Crystal & Symmetry & Case & Functional & Remark & Result & measured \\
\hline
monoclinic S7Se3W5 & Cm & - & HSE06+D3(BJ) & - & calculated maximum bandgap in the neighbourhood of the Fermi energy 1.563 eV; calculated energy of the lowest unoccupied state relative to the highest occupied state 1.563 eV & WS1.4Se0.6 (alloy, P63/mmc): optical gap = 1.81 eV (1 layer, micro-photoluminescence peak) \\
arsenopyrite-type rhodium diphosphide & P21/c & point defect Fe_Rh, 1 out of 12 & DFT-HSE06 & - & calculated maximum bandgap in the neighbourhood of the Fermi energy 0.828 eV; calculated energy of the lowest unoccupied state relative to the highest occupied state 0.000 eV & undoped RhP2 (P21/c): optical gap = 1.0 eV (300 K, direct, approximate) \\
trigonal Al3NP2 & P3m1 & neutral point defect Va_Al (site 6 of 6), 48-atom host supercell & DFT-HSE06 & doubtful: the moment doesn't fit the electron count, so bands are partly filled on this k-mesh & calculated maximum bandgap in the neighbourhood of the Fermi energy 0.584 eV; calculated energy of the lowest unoccupied state relative to the highest occupied state 0.000 eV; total spin magnetic moment of the cell 2 Bohr magnetons; largest on-site spin moment 0.445 Bohr magnetons & - \\
Hf3Sn2S3Se7 & P3m1 & neutral Se vacancy (site 5 of 7), 45-atom cell & HSE06+D3(BJ) & - & calculated maximum bandgap in the neighbourhood of the Fermi energy 1.041 eV; calculated energy of the lowest unoccupied state relative to the highest occupied state 1.041 eV & - \\
AgGaSTe & I212121 & Se substituting for Te, 1 in 8 & DD-r²SCANH & - & calculated maximum bandgap in the neighbourhood of the Fermi energy 1.746 eV; calculated energy of the lowest unoccupied state relative to the highest occupied state 1.746 eV & - \\
monoclinic Cu2Se2SiTe2Zn & C2 & - & PBEsol+U & - & calculated maximum bandgap in the neighbourhood of the Fermi energy 0.727 eV; calculated energy of the lowest unoccupied state relative to the highest occupied state 0.727 eV & - \\
In2Ga2Al3As7 & Cm & Cd substituting for Al (site 3 of 3), 1 in 9 & DFT-r2SCAN & - & calculated maximum bandgap in the neighbourhood of the Fermi energy 0.578 eV; calculated energy of the lowest unoccupied state relative to the highest occupied state 0.000 eV & - \\
SnGe2Si3N8 & R3m & Sb substituting for Ge (4-fold site), 1 in 4 & N12 & - & calculated maximum bandgap in the neighbourhood of the Fermi energy 1.205 eV; calculated energy of the lowest unoccupied state relative to the highest occupied state 0.000 eV & - \\
monoclinic F8OW2 & C2/m & - & r²SCAN+rVV10 & - & calculated maximum bandgap in the neighbourhood of the Fermi energy 4.575 eV; calculated energy of the lowest unoccupied state relative to the highest occupied state 0.178 eV & - \\
CdZn5SeTe5 & P3m1 & - & BLYP & - & calculated maximum bandgap in the neighbourhood of the Fermi energy 0.903 eV; calculated energy of the lowest unoccupied state relative to the highest occupied state 0.903 eV & - \\
orthorhombic O6ScY3 & Cmc21 & neutral point defect Sc_Y (6-fold site), 40-atom host supercell & DFT-r2SCAN & - & calculated maximum bandgap in the neighbourhood of the Fermi energy 4.335 eV; calculated energy of the lowest unoccupied state relative to the highest occupied state 4.335 eV & - \\
calcia & - & - & DFT-HSE06 & - & calculated maximum bandgap in the neighbourhood of the Fermi energy 5.311 eV; calculated energy of the lowest unoccupied state relative to the highest occupied state 5.311 eV & band gap = 7.0 eV \\
Bi2FeAlO6 & R-3 & neutral Al-on-Fe antisite, 40-atom cell & DFT-HSE06 & not the ground state & calculated maximum bandgap in the neighbourhood of the Fermi energy 2.968 eV; calculated energy of the lowest unoccupied state relative to the highest occupied state 2.968 eV; total spin magnetic moment of the cell 15 Bohr magnetons; largest on-site spin moment 4.175 Bohr magnetons & - \\
Mg2Cd3Zn3O8 & Pm & neutral Zn-on-Mg antisite (site 1 of 2), 32-atom cell & DFT-HSE06 & - & calculated maximum bandgap in the neighbourhood of the Fermi energy 1.968 eV; calculated energy of the lowest unoccupied state relative to the highest occupied state 1.968 eV & - \\
Bi3Sb3S4Te5 & P1 & Pb substituting for Bi (next to 3 S and 3 Te), 1 in 6 & BEEF-vdW & - & calculated maximum bandgap in the neighbourhood of the Fermi energy 0.541 eV; calculated energy of the lowest unoccupied state relative to the highest occupied state 0.000 eV & - \\
orthorhombic BiO5RbSr2 & Immm & point defect N_O (6-fold site), 1 out of 20 & HISS & - & calculated maximum bandgap in the neighbourhood of the Fermi energy 3.341 eV; calculated energy of the lowest unoccupied state relative to the highest occupied state 3.341 eV; total spin magnetic moment of the cell 1 Bohr magnetons; largest on-site spin moment 0.781 Bohr magnetons & - \\